Calculated properties

Crystal & Symmetry & Theory & Remark & Result & observed \\
\hline
CaAg2F8 & I422 & DFT (r2SCAN) & - & highest phonon frequency 629 cm-1; highest longitudinal phonon frequency at gamma 626 cm-1; mean phonon frequency 269 cm-1; Debye temperature of the mean phonon frequency 516 K; widest phonon gap 140 cm-1; zero point energy 50.0 meV/atom & - \\
Tl3PS4 & Pnma, orthorhombic & r²SCAN+rVV10 & - & highest phonon frequency 552 cm-1; highest longitudinal phonon frequency at gamma 552 cm-1; mean phonon frequency 175 cm-1; Debye temperature of the mean phonon frequency 335 K; widest phonon gap 137 cm-1; zero point energy 32.5 meV/atom & - \\
rhombohedral Al4C3 & - & DFT (r2SCAN) & - & highest phonon frequency 884 cm-1; mean phonon frequency 476 cm-1; Debye temperature of the mean phonon frequency 913 K; widest phonon gap 65 cm-1; zero point energy 88.5 meV/atom; isochoric specific heat at 298 K 0.793 J/(g K) & - \\
BaSr5O6 & C2/m, monoclinic & DFT (r2SCAN) & - & highest phonon frequency 463 cm-1; highest longitudinal phonon frequency at gamma 463 cm-1; mean phonon frequency 210 cm-1; Debye temperature of the mean phonon frequency 403 K; widest phonon gap 0 cm-1; zero point energy 39.1 meV/atom & - \\
ZnPtTeO6 & P42nm & DFT (r2SCAN) & - & highest phonon frequency 788 cm-1; highest longitudinal phonon frequency at gamma 774 cm-1; mean phonon frequency 390 cm-1; Debye temperature of the mean phonon frequency 747 K; widest phonon gap 111 cm-1; zero point energy 72.5 meV/atom & - \\
MgS & P63mc, hexagonal & DFT (r2SCAN) & - & highest phonon frequency 434 cm-1; highest longitudinal phonon frequency at gamma 434 cm-1; mean phonon frequency 249 cm-1; Debye temperature of the mean phonon frequency 478 K; widest phonon gap 16 cm-1; zero point energy 46.3 meV/atom & MgS (NaCl type, Fm-3m): zone-centre LO phonon = 430 cm⁻¹ \\
Zn2GeSiN4 & P21, monoclinic & DFT (r2SCAN) & - & highest phonon frequency 951 cm-1; highest longitudinal phonon frequency at gamma 951 cm-1; mean phonon frequency 457 cm-1; Debye temperature of the mean phonon frequency 877 K; widest phonon gap 11 cm-1; zero point energy 85.0 meV/atom & - \\
C2H5CdN3O5S & P-1, triclinic & r²SCAN+rVV10 & - & highest phonon frequency 3506 cm-1; highest longitudinal phonon frequency at gamma 3506 cm-1; mean phonon frequency 916 cm-1; Debye temperature of the mean phonon frequency 1757 K; widest phonon gap 1234 cm-1; zero point energy 170.3 meV/atom & - \\
Sb4SiTe7 & P-3m1, trigonal & r²SCAN+rVV10 & has imaginary modes; may be too low, without LO-TO splitting & highest phonon frequency 234 cm-1 & - \\
AgGa2AsSe2 & I-4m2, tetragonal & r²SCAN+rVV10 & - & highest phonon frequency 288 cm-1; highest longitudinal phonon frequency at gamma 288 cm-1; mean phonon frequency 153 cm-1; Debye temperature of the mean phonon frequency 294 K; widest phonon gap 9 cm-1; zero point energy 28.5 meV/atom & - \\
EuTiO3Cl & C2/m, monoclinic & DFT (r2SCAN) & - & highest phonon frequency 782 cm-1; highest longitudinal phonon frequency at gamma 782 cm-1; mean phonon frequency 309 cm-1; Debye temperature of the mean phonon frequency 593 K; widest phonon gap 0 cm-1; zero point energy 57.5 meV/atom & - \\
SrI2 & Pnma, orthorhombic & r²SCAN+rVV10 & - & highest phonon frequency 154 cm-1; highest longitudinal phonon frequency at gamma 154 cm-1; mean phonon frequency 80 cm-1; Debye temperature of the mean phonon frequency 154 K; widest phonon gap 0 cm-1; zero point energy 14.9 meV/atom & - \\
Ta & P-421m & DFT (r2SCAN) & - & highest phonon frequency 234 cm-1; mean phonon frequency 129 cm-1; Debye temperature of the mean phonon frequency 247 K; widest phonon gap 0 cm-1; zero point energy 23.9 meV/atom; isochoric specific heat at 298 K 0.133 J/(g K) & Ta (phase not stated): Debye temperature = 240 K (mostly from low-temperature calorimetry) \\
AgGeF6 & P-1, triclinic & DFT (r2SCAN) & - & highest phonon frequency 709 cm-1; highest longitudinal phonon frequency at gamma 709 cm-1; mean phonon frequency 298 cm-1; Debye temperature of the mean phonon frequency 571 K; widest phonon gap 20 cm-1; zero point energy 55.4 meV/atom & - \\
C10H6Cl6CoN2 & P-4b2 & r²SCAN+rVV10 & - & highest phonon frequency 3207 cm-1; mean phonon frequency 854 cm-1; Debye temperature of the mean phonon frequency 1638 K; widest phonon gap 1602 cm-1; zero point energy 158.8 meV/atom; isochoric specific heat at 298 K 0.739 J/(g K) & - \\
Pd3In7 & Im-3m, cubic & DFT (r2SCAN) & - & highest phonon frequency 201 cm-1; mean phonon frequency 108 cm-1; Debye temperature of the mean phonon frequency 207 K; widest phonon gap 0 cm-1; zero point energy 20.1 meV/atom; isochoric specific heat at 298 K 0.216 J/(g K) & - \\
γ-CuMoO4 & - & DFT (r2SCAN) & - & highest phonon frequency 1012 cm-1; highest longitudinal phonon frequency at gamma 1012 cm-1; mean phonon frequency 372 cm-1; Debye temperature of the mean phonon frequency 714 K; widest phonon gap 44 cm-1; zero point energy 69.3 meV/atom & - \\
Ag2MnSb2S6 & C2/m, monoclinic & DFT (r2SCAN) & - & highest phonon frequency 289 cm-1; mean phonon frequency 151 cm-1; Debye temperature of the mean phonon frequency 289 K; widest phonon gap 0 cm-1; zero point energy 28.0 meV/atom; isochoric specific heat at 298 K 0.369 J/(g K) & - \\
K2Zr(IO3)6 & R-3 & DFT (r2SCAN) & - & highest phonon frequency 858 cm-1; mean phonon frequency 329 cm-1; Debye temperature of the mean phonon frequency 631 K; widest phonon gap 183 cm-1; zero point energy 61.2 meV/atom; isochoric specific heat at 298 K 0.433 J/(g K) & - \\
Y4CoCr3O12 & P-1, triclinic & r²SCAN+U & - & highest phonon frequency 724 cm-1; mean phonon frequency 371 cm-1; Debye temperature of the mean phonon frequency 712 K; widest phonon gap 34 cm-1; zero point energy 69.0 meV/atom; isochoric specific heat at 298 K 0.494 J/(g K) & - \\
Sc2TiO5 & Cmc21, orthorhombic & DFT (r2SCAN) & - & highest phonon frequency 857 cm-1; highest longitudinal phonon frequency at gamma 857 cm-1; mean phonon frequency 386 cm-1; Debye temperature of the mean phonon frequency 740 K; widest phonon gap 0 cm-1; zero point energy 71.8 meV/atom & - \\
Ag2PdIrF8 & P-1, triclinic & DFT (r2SCAN) & - & highest phonon frequency 598 cm-1; highest longitudinal phonon frequency at gamma 588 cm-1; mean phonon frequency 245 cm-1; Debye temperature of the mean phonon frequency 470 K; widest phonon gap 37 cm-1; zero point energy 45.5 meV/atom & - \\
MgPd2 & Pnma, orthorhombic & DFT (r2SCAN) & - & highest phonon frequency 290 cm-1; mean phonon frequency 166 cm-1; Debye temperature of the mean phonon frequency 319 K; widest phonon gap 37 cm-1; zero point energy 30.9 meV/atom; isochoric specific heat at 298 K 0.296 J/(g K) & - \\
AuInS & P21/c, monoclinic & DFT (r2SCAN) & - & highest phonon frequency 310 cm-1; highest longitudinal phonon frequency at gamma 306 cm-1; mean phonon frequency 156 cm-1; Debye temperature of the mean phonon frequency 299 K; widest phonon gap 16 cm-1; zero point energy 29.0 meV/atom & - \\
Na2MoBr6 & R-3, rhombohedral & r²SCAN+U+rVV10 & - & highest phonon frequency 259 cm-1; highest longitudinal phonon frequency at gamma 255 cm-1; mean phonon frequency 123 cm-1; Debye temperature of the mean phonon frequency 235 K; widest phonon gap 26 cm-1; zero point energy 22.8 meV/atom & - \\
Zn3GaB6PO12 & R3m, rhombohedral & DFT (r2SCAN) & - & highest phonon frequency 1173 cm-1; highest longitudinal phonon frequency at gamma 1171 cm-1; mean phonon frequency 575 cm-1; Debye temperature of the mean phonon frequency 1102 K; widest phonon gap 0 cm-1; zero point energy 106.9 meV/atom & - \\
Cd(OH)2 & P-3m1, trigonal & r²SCAN+rVV10 & - & highest phonon frequency 3777 cm-1; highest longitudinal phonon frequency at gamma 3777 cm-1; mean phonon frequency 815 cm-1; Debye temperature of the mean phonon frequency 1563 K; widest phonon gap 2808 cm-1; zero point energy 151.5 meV/atom & - \\
HfH2S & R3m, rhombohedral & DFT (r2SCAN) & - & highest phonon frequency 1506 cm-1; highest longitudinal phonon frequency at gamma 1487 cm-1; mean phonon frequency 667 cm-1; Debye temperature of the mean phonon frequency 1280 K; widest phonon gap 344 cm-1; zero point energy 124.1 meV/atom & - \\
LaV2Al20 & Fd-3m, cubic & DFT (r2SCAN) & - & highest phonon frequency 431 cm-1; mean phonon frequency 238 cm-1; Debye temperature of the mean phonon frequency 456 K; widest phonon gap 14 cm-1; zero point energy 44.2 meV/atom; isochoric specific heat at 298 K 0.652 J/(g K) & Debye temperature = 525 K (CeCr2Al20-type cubic, ceramic, calorimetric, heat capacity) \\
K2LiAlH6 & R-3m & DFT (r2SCAN) & - & highest phonon frequency 1545 cm-1; mean phonon frequency 660 cm-1; Debye temperature of the mean phonon frequency 1266 K; widest phonon gap 159 cm-1; zero point energy 122.7 meV/atom; isochoric specific heat at 298 K 1.11 J/(g K) & - \\
BiCu2O4 & I41/a, tetragonal & DFT (r2SCAN) & may be too low, without LO-TO splitting & highest phonon frequency 635 cm-1 & - \\
Rb7NaSi8 & Pa-3, cubic & DFT (r2SCAN) & - & highest phonon frequency 489 cm-1; mean phonon frequency 156 cm-1; Debye temperature of the mean phonon frequency 300 K; widest phonon gap 120 cm-1; zero point energy 29.1 meV/atom; isochoric specific heat at 298 K 0.439 J/(g K) & - \\